First-principles data

crystal  symmetry  case  theory  result  expt.
HfSSe  C2/m  at 6 GPa  PBE+D3(BJ)  volume 20 Å³ per atom  -
W  Im-3m  -  DFT (PBEsol)  volume 16 Å³ per atom  volume 15.85 Å³/atom (298 K, diffraction)
tetragonal baria (BaO)  P4/nmm, No. 129  using the PbO cell parameters  r²SCAN+rVV10  electron effective mass 0.51 electron masses  unstrained BaO (phase not stated): electron mass 0.86 m_e (500 to 700 K, polaron, Hall mobility)
trigonal ordered CdS₀.₇₅Se₀.₂₅  P3m1, No. 156  -  HSE06@PBE  computed band gap 1.7 eV  -